DFT results

According to DFT-r2SCAN, Ti3Mo3C2N4 (P-3m1, No. 164) has a volume per atom of 10.2 Å³/atom.
According to PET-OMAD-S (machine-learned potential), BaSrHfTiO6 (Pmmm) (-1% biaxial strain in the (100) plane) has a volume per atom of 12.9 Å³/atom.
According to PBE+D3(BJ), cubic cesium antimonide (Fm-3m, No. 225) (biaxial ε_∥ = +0.8%, (110) plane) has a volume per atom of 49.3 Å³/atom.
According to PET-OMAD-S+D3(BJ) (machine-learned potential), zinc silicon nitride (ZnSiN2) (R3m, No. 160) (pressurized to 3 GPa) has a volume per atom of 10.1 Å³/atom.
At the rigid-ion Morse (force field) level, GeSiO4 (P321, No. 150) shows a volume per atom of 18.2 Å³/atom.
According to PBE+D3(BJ), VMoSSeTe2 (P3m1, No. 156) (pressurized to 0.5 GPa) has a volume per atom of 20.7 Å³/atom.
According to DFT-PBE, WTeMo2O12 (I4mm, No. 107) (biaxial ε_∥ = +1%, (001) plane) has a volume per atom of 14.3 Å³/atom.
At the DFT (LDA) level, Ga4TeSe3 (P-3m1) (P-3m1 order with 17% unlike pairs) shows a volume per atom of 24.8 Å³/atom.
According to DFT (LDA), HfZn (Pm-3m) has a volume per atom of 16.7 Å³/atom.
According to PET-MAD-S 1.6 (machine-learned potential), TiMo3N2 (Imm2, No. 44) (biaxial ε_∥ = +2%, (001) plane) has a volume per atom of 12.1 Å³/atom.
At the DFT-PBEsol level, Li4ZrTiSi2O10 (P4mm, No. 99) (biaxial ε_∥ = +1.2%, (001) plane) shows a volume per atom of 10.6 Å³/atom.
At the DFT-PBE level, Cd2Cl3Br (P-6m2) shows a volume per atom of 31.8 Å³/atom.
At the DFT-PBEsol level, InAlSb2 (Cm, No. 8) shows a volume per atom of 25.3 Å³/atom.
In the lab, CaF2 (Fm-3m) shows a volume of 13.58 Å³/atom (diffraction). According to optB88-vdW, cotunnite-type calcium fluoride has a volume per atom of 12.5 Å³/atom.
At the rigid-ion Morse (force field) level, ZrSi2O6 (C222) shows a volume per atom of 17.7 Å³/atom.
At the DFT-PBE level, MoCoAl10 (R-3) shows a volume per atom of 15.1 Å³/atom.
At the SevenNet-l3i5 (machine-learned potential) level, cesium lithium tungstate (CsLiWO4) (F-43m, No. 216) shows a volume per atom of 22.9 Å³/atom.
According to MACE-MPA-0 (machine-learned potential), zirconium titanate (ZrTiO4) (P-4m2, No. 115) has a volume per atom of 11.1 Å³/atom.
According to GFN1-xTB (tight binding), Ga3AlP4 (Cm, No. 8) has a volume per atom of 22.2 Å³/atom.
According to PET-OMat-S (machine-learned potential), CdZn2Se3 (P63mc, No. 186) has a volume per atom of 25.7 Å³/atom.
According to PET-MAD-S 1.6 (machine-learned potential), VNb3N4 (R-3m, No. 166) (pressurized to 8 GPa) has a volume per atom of 10.0 Å³/atom.
At the r2SCAN+rVV10 level, CdCl2-type cadmium bromide shows a volume per atom of 28.8 Å³/atom.
At the DFT-r2SCAN level, Ga2AlAs2Sb (Imm2, No. 44) (uniaxial strain ε = +0.75% along [100]) shows a volume per atom of 24.9 Å³/atom.
According to r2SCAN+rVV10, Sn5MgO6 (P4mm, No. 99) has a volume per atom of 17.3 Å³/atom.
At the PET-OMat-S (machine-learned potential) level, Fe5Co3PtNi (Amm2, No. 38) (biaxial ε_∥ = -2%, (001) plane) shows a volume per atom of 11.8 Å³/atom.
In the lab, unstrained SiO2 (C2221) shows a volume of 15.08 Å³/atom (diffraction). At the DFT-r2SCAN level, silica (SiO2) (C2221, No. 20) (biaxial ε_∥ = +1%, (001) plane) shows a volume per atom of 15.3 Å³/atom.
In the lab, GaN (P63mc) shows a volume of 11.52 Å³/atom (diffraction). At the RPBE+D3 level, zinc-blende GaN (F-43m) shows a volume per atom of 12.1 Å³/atom.
At the DFT (LDA) level, ZrCu (Pm-3m, No. 221) (biaxial ε_∥ = -1.5%, (001) plane) shows a volume per atom of 16.3 Å³/atom.
At the DFT-PBEsol level, Ag2Al3 (P-3m1, No. 164) shows a volume per atom of 17.5 Å³/atom.
At the PET-OMAD-S (machine-learned potential) level, In6Sb5N (P31m, No. 157) shows a volume per atom of 30.3 Å³/atom.
According to DFT-PBEsol, InGaScAlO6 (R3, No. 146) has a volume per atom of 10.6 Å³/atom.
According to GFN1-xTB (tight binding), Mo3ReS4Se4 (P3m1) (+1% biaxial strain in the (0001) plane) (remark: doubtful: it relaxed to a cell whose proportions differ from the given one's by over 8%) has a volume per atom of 19.0 Å³/atom.